DFT results

Compound & Symmetry & System & measured & Method & Remark & Result \\
\hline
SiP & C2/m & - & SiP (Cmc21): band gap = 1.71 eV & HSE06 hybrid DFT & - & calculated band-gap energy 1.62 eV \\
LiCaSb & Pnma & - & - & r2SCAN meta-GGA & - & density 3.80 g cm⁻³; ΔE vs. competing phases -85 meV per atom; cohesive energy Ec 3.18 eV per atom \\
low-pressure magnesium boron nitride & - & - & density = 2.39 g/cm³ (hexagonal, Mg3BN3(I), low-pressure phase) & r2SCAN+rVV10 & - & density 2.42 g cm⁻³; ΔE vs. competing phases 23 meV per atom; cohesive energy Ec 4.80 eV per atom \\
monoclinic (C6H16O2N2)(HI2O6)(IO3) & P2_1, #4 & - & - & diffusion Monte Carlo on cohesion (with LDA's fixed nodes, against r2SCAN+rVV10) & - & cohesive energy correction ΔE_coh from diffusion quantum Monte Carlo -0.12 eV per atom \\
hexagonal Ni4YB & P6/mmm, #191 & - & - & r2SCAN meta-GGA & - & elastic shear modulus 84 GPa; Young's modulus 216 GPa \\
monoclinic Mg4SiS6 & Cc, #9 & - & - & r2SCAN meta-GGA & - & weight loss as sulfur in the first decomposition step 20.2 % \\
SmCoAsO & P4/nmm & - & - & r2SCAN meta-GGA & - & V/N 16.0 Å³ per atom \\
LaOsSi2 & P21/m & - & - & r2SCAN meta-GGA & - & compression modulus 130 GPa \\
gadolinium orthoferrite (GdFeO3) & - & - & bulk modulus = 182 GPa (GdFeO3-type perovskite, isothermal, from high-pressure compression) & r2SCAN meta-GGA & - & compression modulus 190 GPa \\
monoclinic V3P4O16 & P2_1/c, #14 & - & - & r2SCAN+U & - & compression modulus 53 GPa \\
tetragonal InZn2AgSe4 & I-42m, #121 & - & - & r2SCAN+rVV10 & - & compression modulus 61 GPa \\
monoclinic Sr3As14 & P2_1/c, #14 & - & - & r2SCAN meta-GGA & - & compression modulus 22 GPa \\
Zr5H8 & I4/m & - & - & r2SCAN meta-GGA & the crystal is unstable & energy required to liberate one H2 molecule 1.81 eV per molecule \\
Gd2MoO6 & C2/c & (221) surface & - & r2SCAN meta-GGA & - & surface energy γ 0.89 J m-2 \\
Ba5Sb3H & I4/mcm & - & - & diffusion Monte Carlo on cohesion (with LDA's fixed nodes, against r2SCAN) & - & cohesive energy correction ΔE_coh from diffusion quantum Monte Carlo -0.14 eV per atom \\
SC16 GaAs & Pa-3 & (111) surface & GaAs (zinc-blende, F-43m): surface energy = 0.86 J/m² ((110) face) & r2SCAN meta-GGA & - & surface energy γ 0.65 J m-2 \\
Na2Te2O7 & Imma & - & - & diffusion Monte Carlo on cohesion (with LDA's fixed nodes, against r2SCAN) & - & cohesive energy correction ΔE_coh from diffusion quantum Monte Carlo -0.27 eV per atom \\
B1 holmium arsenide & - & - & - & r2SCAN meta-GGA & - & elastic shear modulus 61 GPa; Young's modulus 147 GPa \\
trigonal InSiSe3 & P-31m, #162 & - & - & HSE06 hybrid DFT & - & V/N 27.8 Å³ per atom \\
monoclinic SbAsSe3 & P2_1/c, #14 & - & - & r2SCAN+rVV10 & - & V/N 27.5 Å³ per atom \\
monoclinic Ba(BF4)2 (barium tetrafluoroborate) & C2/m, #12 & - & - & r2SCAN meta-GGA & - & compression modulus 43 GPa \\
orthorhombic Sc5SbS4 & Immm, #71 & - & - & r2SCAN meta-GGA & - & enthalpy of formation -1.84 eV per atom \\
tetragonal Ir2ScO6 & P4_2/mnm, #136 & - & - & r2SCAN meta-GGA & the magnetic order is undecided & net magnetization 0.00 Bohr magnetons per atom \\
orthorhombic Sc3As2S & Immm, #71 & - & - & r2SCAN meta-GGA & - & V/N 19.6 Å³ per atom \\